{"formula": "Hf3NbCN3", "sg": "Pmm2, orthorhombic", "xc": "PET-OMAD-S (machine-learned potential)", "formation energy [eV per atom]": -1.60}
{"formula": "TaMo2N3", "sg": "R32", "xc": "PET-MAD-S 1.6 (machine-learned potential)", "formation energy [eV per atom]": -0.73}
{"formula": "CdZrCu4", "sg": "F-43m, cubic", "xc": "r2SCAN+rVV10", "formation energy [eV per atom]": -0.18}
{"formula": "CaAlF6", "sg": "Fm-3m, cubic", "xc": "WC", "formation energy [eV per atom]": -3.14}
{"formula": "Ti6CuTe2", "sg": "P-62m", "xc": "AM05", "formation energy [eV per atom]": -0.40}
{"formula": "ScZrP2", "sg": "P4/mmm, tetragonal", "xc": "BEEF-vdW", "formation energy [eV per atom]": -1.44}
{"formula": "AsTeCl", "sg": "P63mc, hexagonal", "xc": "LDA", "formation energy [eV per atom]": -0.43}
{"formula": "Rb2TlInO4", "sg": "P2/m, monoclinic", "xc": "GGA-PBEsol", "formation energy [eV per atom]": -1.31}
{"formula": "BaCaCdSb2", "sg": "Cmc21, orthorhombic", "xc": "GGA-PBEsol", "formation energy [eV per atom]": -0.90}
{"formula": "TiV2SiC4", "sg": "P3m1", "xc": "r²SCAN", "formation energy [eV per atom]": -0.13}
{"formula": "Ge2SSe2Te", "sg": "P3m1, trigonal", "xc": "HSE", "remark": "doubtful: it includes the strain energy of another functional's geometry", "formation energy [eV per atom]": -0.04}
{"formula": "MgTi2O4", "sg": "Cmcm, orthorhombic", "xc": "HSE", "formation energy [eV per atom]": -2.89}
{"formula": "Li2HgSiS3Te", "sg": "Cm", "xc": "mBEEF", "formation energy [eV per atom]": -0.87}
{"formula": "MgAu2Sn", "sg": "Pm, monoclinic", "xc": "optB86b-vdW", "remark": "doubtful: it includes the strain energy of another functional's geometry", "formation energy [eV per atom]": -0.36}
{"formula": "SrPAs", "sg": "Cmcm", "xc": "optB86b-vdW", "remark": "doubtful: it includes the strain energy of another functional's geometry", "formation energy [eV per atom]": -0.63}
{"formula": "ε-Ti2N", "sg": "P42/mnm", "xc": "PET-MAD-S 1.6 (machine-learned potential)", "formation energy [eV per atom]": -1.50, "lab value": "formation enthalpy -397.4 kJ/mol, or -1.373 eV/atom (handbook value quoted as experimental)"}
{"formula": "Cs2SrMgBr6", "sg": "Fm-3m", "xc": "r²SCAN", "formation energy [eV per atom]": -2.19}
{"formula": "Al3TaO7", "sg": "C2221, orthorhombic", "xc": "r2SCAN+rVV10", "formation energy [eV per atom]": -2.87}
{"formula": "Cs2LiInF6", "sg": "P-3m1", "xc": "GGA-PBEsol", "formation energy [eV per atom]": -2.74}
{"formula": "dipotassium disulfide", "sg": "P63/mmc, hexagonal", "xc": "r2SCAN+D3(BJ)", "formation energy [eV per atom]": -1.19, "lab value": "K2S2 (P-62m): formation enthalpy -432.2 kJ/mol (298 K)"}
{"formula": "CaMgTl2BrCl5", "sg": "P1", "xc": "GGA-PBEsol", "formation energy [eV per atom]": -1.68}
{"formula": "SnHgS2", "sg": "P-3m1", "xc": "rSCAN", "remark": "doubtful: it includes the strain energy of another functional's geometry", "formation energy [eV per atom]": -0.34}
{"formula": "LuSc3B8", "sg": "P6/mmm, hexagonal", "xc": "HSE", "formation energy [eV per atom]": -0.86}
{"formula": "CaYSe2", "sg": "R-3m, rhombohedral", "xc": "GGA-PBEsol", "formation energy [eV per atom]": -1.95}